Computed values

PET-MAD-S 1.6 (machine-learned potential) run on rutile MgF2 (P42/mnm), +2% uniaxial strain along [001] finished: volume per atom = 10.9 Å³/atom [lab value: unstrained MgF2 (P42/mnm): volume = 10.88 Å³/atom (diffraction)]
LDA run on BN (boron nitride) (#187), under biaxial strain of -1.5% in the (0001) plane finished: volume per atom = 8.3 Å³/atom [lab value: unstrained BN (F-43m): volume = 5.91 Å³/atom (diffraction)]
PBEsol run on HfN4Nb2V (#187) finished: volume per atom = 10.2 Å³/atom
PBEsol run on wurtzite cadmium(II) selenide (#186), under biaxial strain of -1% in the (0001) plane finished: volume per atom = 27.9 Å³/atom [lab value: unstrained CdSe (P63mc): volume = 28.05 Å³/atom (diffraction)]
MEAM (force field) run on 6H-SiC (P63mc), -0.8% uniaxial strain along [0001] finished: volume per atom = 10.3 Å³/atom [lab value: unstrained SiC (6-layer polytype, P63mc): volume = 10.36 Å³/atom (diffraction)]
LDA run on L10 IrNb finished: volume per atom = 15.2 Å³/atom [lab value: volume = 15.65 Å³/atom (diffraction)]
r²SCAN run on WC-type niobium mononitride finished: volume per atom = 10.9 Å³/atom [lab value: volume = 10.44 Å³/atom (diffraction)]
LDA run on AsBaLi (#187), at p = 0.5 GPa finished: volume per atom = 25.3 Å³/atom
PET-MAD-S 1.6 (machine-learned potential) run on AlBaGeH (#156), at p = 4 GPa finished: volume per atom = 20.0 Å³/atom [lab value: AlBaGeH (P3m1) at ambient pressure: volume = 21.32 Å³/atom (300 K, diffraction)]
r²SCAN run on W3Ag (Cmmm) finished: volume per atom = 16.2 Å³/atom
SCAN run on cubic BaCl2 (Fm-3m) finished: volume per atom = 32.6 Å³/atom [lab value: volume = 32.95 Å³/atom (diffraction)]
PBE+D3(BJ) run on rock-salt rubidium chloride, at p = 1 GPa finished: volume per atom = 34.5 Å³/atom [lab value: RbCl (Fm-3m) at ambient pressure: volume = 35.60 Å³/atom (diffraction)]
MEAM (force field) run on Al2Ni (#164) finished: volume per atom = 14.1 Å³/atom
PBEsol run on Al4AsSb3 (#160) finished: volume per atom = 27.7 Å³/atom
LDA run on Cu (Fm-3m), -2.25% biaxial strain in the (001) plane finished: volume per atom = 10.7 Å³/atom [lab value: unstrained Cu (Fm-3m): volume = 11.81 Å³/atom (diffraction)]
PBE run on L12 Al3Li finished: volume per atom = 16.3 Å³/atom
PBEsol run on CaP2Pd2 (#139) finished: volume per atom = 16.3 Å³/atom
PW91 run on B1 zirconium mononitride finished: volume per atom = 12.2 Å³/atom [lab value: volume = 11.99 Å³/atom (diffraction)]
PET-OMat-S (machine-learned potential) run on AlAsInP3 (#156) finished: volume per atom = 23.3 Å³/atom
PBEsol run on O8Pb3Sn (#71) finished: volume per atom = 13.7 Å³/atom
PBE run on ScInN2 (R3m), +2.25% uniaxial strain along [11-20] finished: volume per atom = 15.4 Å³/atom
PBEsol run on rock-salt magnesium selenide finished: volume per atom = 20.2 Å³/atom
PBEsol run on C54 titanium disilicide, under biaxial strain of -1% in the (001) plane finished: volume per atom = 13.6 Å³/atom [lab value: unstrained TiSi2 (Fddd): volume = 14.14 Å³/atom (diffraction)]
PET-OMAD-S (machine-learned potential) run on N2ScY (#123) finished: volume per atom = 12.8 Å³/atom